DFT results

| Crystal | Symmetry | Case | experiment | Theory | Remark | Result |
|---|---|---|---|---|---|---|
| hexagonal VNi₃ | P6₃/mmc, No. 194 | - | VNi3 (I4/mmm): volume = 11.14 Å³/atom (diffraction) | HSE06 | doubtful: a missing or small moment may come from starting with too little spin, or none | atomic volume 10.8 Å³/atom |
| monoclinic Sn₈Bi₂AsP₃ | Pm, No. 6 | - | - | MACE-MPA-0 (machine-learned potential) | doubtful: it relaxed to a cell whose proportions differ from the given one's by over 8% | formation energy 0.02 eV atom⁻¹ |
| Sr4Ru2CoNiSi4 | C2 | - | - | optPBE-vdW | - | density of electronic states g(E) within roughly 0.4 eV on either side of the Fermi level 0.657 states/eV per atom |
| trigonal CdLaAu₂Zn₂ | P3̄m1, No. 164 | - | - | r2SCAN | - | atomic volume 20.7 Å³/atom |
| trigonal TaSnS₂Se₂ | P3̄m1, No. 164 | - | - | rVV10 | - | wavenumber of the lowest-lying optical phonon at the Brillouin zone centre (negative if imaginary) 27.48 1/cm |
| orthorhombic Fe₅Ni₆Al | Immm, No. 71 | - | - | MACE-MPA-0 (machine-learned potential) | - | atomic volume 11.5 Å³/atom |
| RbMoBr6 | R-3m | - | - | MACE-MPA-0 (machine-learned potential) | - | atomic volume 36.1 Å³/atom |
| triclinic C₁₂H₁₂Br₄CuN₂ | P1̄, No. 2 | lattice parameters set to C₁₂H₁₂Cl₄CuN₂ values | - | LDA | doubtful: a missing or small moment may come from starting with too little spin, or none | calculated energy gap 0.00 eV |